First-principles data

Within r2SCAN, Sr2HfTiO6 (Amm2) (+3% shear strain between [001] and [100]) is found to have a mean electron effective mass of 1.95 m_e.
Within r2SCAN, Mg2ZnO3 (P-3m1, trigonal) (+1.6% [0001] uniaxial strain) is found to have a mean transverse strain of -0.298 %.
TiRh2Al (P4/mmm, tetragonal) was studied in MACE-MPA-0 (machine-learned potential) (remark: doubtful: the cell is unstable against strain in DFT), where its shear modulus (Hill average) equals 47.70 GPa, its Young's modulus (Hill average) equals 132.2 GPa, its elastic constant C11 equals 279.2 GPa, its elastic constant C12 equals 123.8 GPa, its elastic constant C13 equals 179.6 GPa and its elastic constant C33 equals 208.2 GPa.
Experiment gives PtPb4 (P4/nbm) a volume of 26.55 Å³/atom (diffraction). PtPb4 (Ccce, orthorhombic) was studied in MACE-MPA-0 (machine-learned potential), where its volume equals 29 Å³/atom.
LiMo3S6 (P-3m1) was studied in GFN1-xTB (tight binding), where its elastic constant C33 equals 107.7 GPa and its elastic constant C44 equals 20.19 GPa.
RuNiGeSi (Pmn21, orthorhombic) was studied in SevenNet-l3i5 (machine-learned potential), where its lowest optical phonon at the zone centre (negative if imaginary) equals 110.5 cm⁻¹.
Within MACE-MPA-0 (machine-learned potential), CuIn2Sn2 (C2/c, monoclinic) is found to have a bulk modulus of 45 GPa.
CrZr3N4 (R-3m) was studied in PBE (remark: doubtful), where its net magnetic moment equals 0.2 μB/atom.
Al4NPAs2 (Cm, monoclinic) (ε_biax = -1.5% in the (001) plane) was studied in GFN1-xTB (tight binding), where its volume equals 19 Å³/atom.
Within PBE+D3(BJ), VSn2Se6 (P-3m1) (+3.38% shear strain between [11-20] and [0001]) is found to have a mean distance to the nearest neighbour of 2.646 Å, a shortest distance from Sn to its first shell of neighbours of 2.692 Å and a longest distance from Sn to its first shell of neighbours of 2.713 Å.
In2NP (R3m) was studied in rSCAN, where its density of states within about 0.2 eV of the Fermi level equals 0.100 states/eV per atom.
Within RPBE, IrCo2Cu2Al10 (P4mm, tetragonal) (biaxially strained by +3% in the (001) plane, cell otherwise fixed) is found to have a density of states within about 0.4 eV of the Fermi level of 0.468 states/eV per atom, an energy relative to the unstrained cell of 18.17 meV/atom and a mean in-plane stress, positive in tension of 5.523 GPa.
Experimentally, PdS2 (Pbca) has a volume of 18.99 Å³/atom (diffraction). Within PW91, pyrite-type PdS2 (Pa-3, cubic) is found to have a volume of 18 Å³/atom.
Within GW (G0W0 from PBE), Hg3S2Te (C2) (+3.6% biaxial strain in the (100) plane, other dimensions held) is found to have a theoretical band gap of 1.4 eV.
Experimentally, NaPb3 (cubic, Pm-3m) has a band gap of 0 eV (a metal, no gap). Within r2SCAN, NaPb3 (P4/mmm, tetragonal) is found to have a theoretical band gap of 0.0 eV.
Within PBE+D3, Zn3Bi2S2Cl8 (C2/m, monoclinic) is found to have a lowest optical phonon at the zone centre (negative if imaginary) of -58.73 cm⁻¹.
When FePSe3 (rhombohedral, R-3) at ambient pressure is measured, the optical gap is 1.3 eV. Within LDA, FePSe3 (R-3, rhombohedral) (under 6 GPa pressure) (remark: doubtful) is found to have a theoretical band gap of 0.0 eV.
Within r2SCAN, Ge3SiO8 (C2, monoclinic) is found to have a mean electron effective mass of 0.51 m_e.
Li4C2PN3 (Amm2, orthorhombic) (-1.2% [001] uniaxial strain) was studied in PET-OMAD-S (machine-learned potential), where its volume equals 14 Å³/atom.
Within PBE+D3(BJ), NbSeTe (P3m1, trigonal) is found to have an energy relative to the P-6m2 order with 35% unlike pairs of -0.800 meV/atom.
NiPdSi2 (P21, monoclinic) (biaxially strained by +4.5% in the (100) plane, cell otherwise fixed) was studied in r2SCAN, where its density of states within about 0.2 eV of the Fermi level equals 0.265 states/eV per atom, its energy relative to the unstrained cell equals 43.29 meV/atom and its mean in-plane stress, positive in tension equals 9.428 GPa.
BaPbTi2O6 (P4/mmm, tetragonal) was studied in r2SCAN, where its theoretical smallest direct gap equals 2.281 eV.
Mg2H2GeO5 (Imm2, orthorhombic) was studied in PBEsol, where its formation energy equals -2.0 eV/atom.
HfZrGe2O8 (I-4, tetragonal) (ε_biax = -3% in the (001) plane) was studied in PBE, where its volume equals 10 Å³/atom.
Within PBE+D3(BJ), InAlNSb (Pm, monoclinic) is found to have a lattice constant a of 5.696 Å, a lattice constant b of 3.207 Å, a lattice constant c of 8.678 Å, a density of 5.818 g/cm³, a mean distance to the nearest neighbour of 2.199 Å and a β of the conventional cell of 91.95 °.
Measurements on GaP (wurtzite, P63mc) find a band gap of 2.13 eV (nanostructure, 4 K). Within HSE06@PBE, wurtzite GaP (P63mc) (-1% uniaxial strain along [11-20]) is found to have a theoretical band gap of 2.1 eV.
Pb2SSe (P4/mmm, tetragonal) (ε_biax = -1.2% in the (001) plane) was studied in SCAN, where its energy relative to the unstrained cell equals 4.132 meV/atom and its mean in-plane stress, positive in tension equals -1.880 GPa.
Within MACE-MPA-0 (machine-learned potential), NaLaTi2O6 (Fm-3m, cubic) is found to have a shear modulus (Hill average) of 102.6 GPa, a Young's modulus (Hill average) of 260.7 GPa, an energy relative to the P4/mmm structure of 38.47 meV/atom, a Poisson's ratio (Hill average) of 0.271, a longitudinal speed of sound in a polycrystal of 8.132 km/s and a transverse speed of sound in a polycrystal of 4.559 km/s.
Sn3V2S2Se8 (P3m1, trigonal) was studied in revTPSS, where its density of states within about 0.4 eV of the Fermi level equals 0.404 states/eV per atom, its spin polarisation near the Fermi level equals 72.63 % and its largest spin moment on one atom equals 1.380 μB.
Be3Ti (R-3m, rhombohedral) (+1.6% [11-20] uniaxial strain) was studied in r2SCAN, where its net magnetic moment equals 0.2 μB/atom.
Within GFN1-xTB (tight binding), Mo3ReS8 (Pmm2, orthorhombic) (+3% [100] uniaxial strain) (remark: doubtful: it relaxed to a cell whose proportions differ from the given one's by over 8%) is found to have a volume of 18 Å³/atom.
Li2TaNbO6 (R3) was studied in AM05, where its mean electron effective mass equals 1.22 m_e.